How well do first-principles methods describe FeGeO3 (C2/c)?

### Volume
| source | value | notes |
|---|---|---|
| measured | 11.36 Å³/atom | diffraction |
| GGA-PBE | 12.22 Å³/atom | calculated |
| r²SCAN+U | 12.37 Å³/atom | calculated |